First-principles data

* monoclinic MnTa$_{2}$S$_{6}$ (C2/m), 2D sheet, 2-layer: DFT-LDA electron work function 5.7 eV
* (010) monoclinic ordered GaP$_{0.2}$As$_{0.6}$Sb$_{0.2}$ surface (Cm), d$_{slab}$ = 8.1 Å: DFT-LDA conduction band minimum below the vacuum level 4.1 eV
* tetragonal Rb$_{3}$MgH$_{5}$ (I4/mcm), Zn-for-Mg substitution ($\mathrm{Zn_{Mg}}$), 1-in-4 replacement: HSE06 hybrid DFT (remark: doubtful: it includes the strain energy of another functional's geometry) substitutional energy -0.1 eV
* Ga4Se3S (Cm): r2SCAN meta-GGA calculated band gap 1.6 eV
* orthorhombic ordered Hf$_{0.5}$Zr$_{0.5}$O$_{2}$ (Pmn2$_{1}$): rMS-RPBEl energy at which optical absorption first reaches 10 per micrometre 5.060 eV, reflectance at 589 nm 17.74 %, optical constant n at 589 nm 2.456, k (589 nm) 0.000, optical constant n at 193 nm 3.251, k (193 nm) 1.013
* In8Te2Se3S3 (Cm), sheet, 1 layer: HISS (remark: doubtful) ionization potential (IP) 6.2 eV
* RbO$_{2}$, slab model of the (100) surface, ~10 Å thick, outermost Rb replaced by Ba: PBEsol+D3(BJ) N(E) within ~0.2 eV of E$_{F}$ 1.778 states/eV per atom
* In3Ga3AlSb7 (Cm), Sn substituting for In (site 2 of 3), 1 in 9: GGA-PBEsol (remark: doubtful: the k-mesh, or the interpolation on it, may be too coarse) substitutional energy 0.4 eV
* Sn3PtS7Te (R3m), neutral S-on-Sn antisite, 24-atom cell: HSE06 hybrid DFT average outward relaxation of the first-neighbor shell around the defect 0.011 Å, maximum host-atom displacement 0.461 Å
* rhombohedral PdNi$_{3}$Ga$_{3}$Al (R3), neutral Ni-on-Al antisite defect ($\mathrm{Ni_{Al}}$), 32-atom supercell, elemental reference states: r2SCAN meta-GGA E$_{form}$ 2.1 eV
* Ca2Pt7GaP3 (F222), Sb substituting for P (4-fold site), 1 in 12: r2SCAN+SOC N(E) within ~0.4 eV of E$_{F}$ 0.328 states/eV per atom
* Sc$_{4}$FeCo$_{3}$, slab model of the (100) surface, slab thickness ca. 9 Å, Miller indices {110} in the underlying cubic lattice, Ni substitution at the outermost Co positions: GGA-PBEsol magnetization M 0.1 μB/atom
* tetragonal ordered In$_{0.5}$Ga$_{0.5}$N (P$\bar{4}$m2): r2SCAN meta-GGA cell parameter a 3.342 Å, lattice parameter c 9.570 Å
* Sr3Fe2O7 (I4/mmm): GGA-PBEsol N(E) within ~0.4 eV of E$_{F}$ 0.261 states/eV per atom, DOS spin polarization near E$_{F}$ -41.39 %, highest spin magnetic moment among all atomic sites 2.495 μ_B; vs expt.: ordered moment 3.58 μB (for Fe, give or take 0.11, the in-plane moment of an elliptical helix, smaller along c, at 10 K, by neutron diffraction, on a single crystal)
* Ru2PtNiAl4 (R-3m): r2SCAN meta-GGA N(E) within ~0.4 eV of E$_{F}$ 0.354 states/eV per atom
* NiV2F12 (P-1): HISS calculated band gap 4.0 eV
* (11$\bar{2}$0) trigonal MgZn$_{2}$O$_{3}$ surface (P$\bar{3}$m1), d$_{slab}$ = 4.5 Å: GGA-PBEsol specific surface energy 2.0 J m⁻²
* (10$\bar{1}$0) rhombohedral W$_{2}$Co$_{3}$Ni$_{3}$ surface (R32), d$_{slab}$ = 5.8 Å: WC (remark: doubtful) electron work function 4.3 eV
* orthorhombic ordered Sn$_{0.2}$Si$_{0.8}$ (Imma), neutral interstitial Si ($\mathrm{Si_{i}}$), 50-atom host supercell: GGA-PBEsol (remark: doubtful: it relaxed to a cell whose proportions differ from the given one's by over 8%) net spin magnetisation per cell 0.229 μ_B, highest spin magnetic moment among all atomic sites 0.039 μ_B
* trigonal Y$_{4}$CNS$_{2}$ (P$\bar{3}$m1), neutral N vacancy ($\mathrm{V_{N}}$), 32-atom host supercell: r2SCAN meta-GGA average outward relaxation of the first-neighbor shell around the defect 0.091 Å, maximum host-atom displacement 0.093 Å
* monoclinic Mo$_{7}$Ag (C2/m), Au-for-Ag substitution ($\mathrm{Au_{Ag}}$), 1-in-4 replacement: HSE06 hybrid DFT substitutional energy -0.8 eV
* La6P5S (C2/m), Hf substituting for La (site 2 of 2), 1 in 18: r2SCAN+SOC (remark: doubtful: it includes the strain energy of another functional's geometry) substitutional energy 1.9 eV
* tetragonal SrRh$_{2}$B$_{2}$N (I4/mmm), neutral N vacancy ($\mathrm{V_{N}}$), 30-atom supercell, elemental reference states: r2SCAN meta-GGA E$_{form}$ 1.6 eV
* orthorhombic Pt$_{7}$Cu$_{5}$ (Pmm2): EAM (force field) G$_{VRH}$ 55.32 GPa, aggregate Young's modulus Y (VRH) 152.1 GPa, Poisson's ratio (Voigt–Reuss–Hill average) 0.375
* K2IrO4 (C2/m): OFR2 N(E) within ~0.4 eV of E$_{F}$ 0.434 states/eV per atom, DOS spin polarization near E$_{F}$ 61.73 %
* orthorhombic BSe (Fmm2), 2D sheet, 3-layer: rVV10 conduction band minimum below the vacuum level 3.3 eV
* monoclinic Mn$_{3}$Fe$_{6}$CoNi$_{5}$ (Cm): PET-OMat-S (machine-learned potential) volume per atom 11 Å^3/atom
* tetragonal BaPt$_{2}$Cd$_{4}$ (P4$_{2}$/mnm), Zn-for-Cd substitution ($\mathrm{Zn_{Cd}}$), 1-in-16 replacement: MACE-MPA-0 (machine-learned potential) substitutional energy 0.0 eV
* PtPdNi2 (P4mm): GGA-PBEsol N(E) within ~0.4 eV of E$_{F}$ 1.483 states/eV per atom, DOS spin polarization near E$_{F}$ -42.18 %, highest spin magnetic moment among all atomic sites 0.790 μ_B
* tetragonal Nb$_{8}$N (P4$_{2}$/mnm), C-for-N substitution ($\mathrm{C_{N}}$), 1-in-4 replacement: r2SCAN meta-GGA cell parameter a 9.614 Å, lattice parameter c 3.265 Å, avg. dopant–NN distance (6 neighbors) 2.191 Å, change in average atomic volume 0.290 %
* Ti3MoCo2Si3 (Amm2): HSE06 hybrid DFT N(E) within ~0.2 eV of E$_{F}$ 0.369 states/eV per atom
* cubic Au$_{3}$VSe$_{4}$ (P$\bar{4}$3m): AM05 calculated largest eigenvalue gap in the neighborhood of the Fermi level 0.494 eV, calculated E$_{gap}$ (HOMO-LUMO) 0.494 eV